DFT results

HSE06 gives TiIrSbO6 [P42nm] a computed minimum direct band gap of 2.17 eV. HSE06 predicts that Mg2Hf2Te4IBr3 [P-3m1] has a computed minimum direct band gap of 0.08 eV. HSE06 gives K4Ga4Sn12Ge7 [P-43n] a computed minimum direct band gap of 1.15 eV. r²SCAN predicts that FrH [P63/mmc] has a computed minimum direct band gap of 3.18 eV. As measured, WMoSe2S2 (alloy, P63/mmc) has an optical gap of 1.74 eV (nanostructure, UV-Vis absorbance). HSE06+D3 gives WMoSe2S2 [P-6m2] a computed minimum direct band gap of 1.00 eV, a crystal density of 7.80 g/cm3 and a ΔE vs. competing phases of 49 meV per atom. r²SCAN+U+rVV10 gives NiGaAlO4 [P4122] a computed minimum direct band gap of 3.43 eV and a computed electronic band gap Eg with SOC included of 3.32 eV. HSE06 predicts that Ba2Ge3O8 [P-3] has a computed minimum direct band gap of 5.28 eV. HSE06 gives MgCd2ZnSb4 [P21] a computed minimum direct band gap of 0.83 eV. HSE06 gives Mo2SiSe2S4 [P-3m1] a computed minimum direct band gap of 1.93 eV. HSE06 predicts that GeMoO4 [C2/m] has a computed minimum direct band gap of 1.71 eV. HSE06 predicts that Li2NiSnO4 [P2/m] has a computed minimum direct band gap of 3.80 eV and a computed electronic band gap Eg with SOC included of 3.79 eV. As measured, BF3 (phase not stated) has a density of 1.87 g/cm³ (143 K, solid, relative density). HSE06+D3 predicts that BF3 [R-3c] has a computed minimum direct band gap of 10.66 eV, a crystal density of 1.93 g/cm3 and a ΔE vs. competing phases of 9 meV per atom.